Computed values

crystal & space group & system & theory & remark & result & observed \\
\hline
alpha-MoB2 & P6/mmm & at 10 GPa & DFT (PBEsol) & - & elastic constant C13 284.7 GPa; elastic constant C33 451.3 GPa; elastic constant C44 187.8 GPa; ν (Hill average) 0.281; speed of sound (longitudinal, polycrystalline) 8.842 km s⁻¹; transverse wave speed c_T in a polycrystalline solid 4.878 km s⁻¹ & - \\
MgZn2SeTe2 & I-4m2 & - & PET-OMat-S+D3(BJ) (machine-learned potential) & - & elastic constant C44 22.38 GPa; ν (Hill average) 0.329; speed of sound (longitudinal, polycrystalline) 3.842 km s⁻¹; transverse wave speed c_T in a polycrystalline solid 1.940 km s⁻¹; Debye characteristic temperature from elastic data 213.9 K & - \\
half-Heusler YPtSb & - & - & HSE06@PBE & - & computed E_g^dir 0.939 eV & band gap 0.16 eV (high-temperature resistivity) \\
zinc blende AlP & - & -1% isotropic strain within the (001) plane & B3LYP & - & computed band gap 3.00 eV & unstrained AlP (F-43m): band gap 2.5 eV (4 K, excitonic edge of the indirect gap) \\
cubic ordered Zr0.75Ti0.25C & Pm-3m & - & PET-OMAD-S (machine-learned potential) & - & G_Hill 145.4 GPa; Hill-averaged Young's modulus 356.4 GPa; highest Gamma-point phonon wavenumber of the calculated cell 564.9 1/cm; mixing energy relative to ZrC and TiC in the Fm-3m structure 66.79 meV atom⁻¹; ν (Hill average) 0.225; speed of sound (longitudinal, polycrystalline) 8.038 km s⁻¹ & - \\
CuCd & P4/mmm & - & DFT (PBEsol) & without LO-TO splitting & highest phonon wavenumber at q = 0 (without LO–TO splitting) 175 1/cm & - \\
rhombohedral Ba2N & R-3m & strained +2.25% in shear between [11-20] and [0001] & DFT (PBEsol) & - & density of states N(E) averaged over approximately E_F ± 0.2 eV 0.668 states/eV per atom; ⟨v_F⟩ 2.778 10⁵ m/s; Drude plasma energy ħω_p averaged over directions 2.235 eV; product of resistivity and electron mean free path, averaged over directions 29.03 10⁻¹⁶ Ω m²; strain energy E_s 0.026 meV atom⁻¹; τ 0.013 GPa & - \\
cubic CsAu & Pm-3m & +1.6% isotropic strain within the (110) plane & HSE06@PBE & - & computed band gap 1.01 eV & unstrained CsAu (Pm-3m): band gap 2.5 eV \\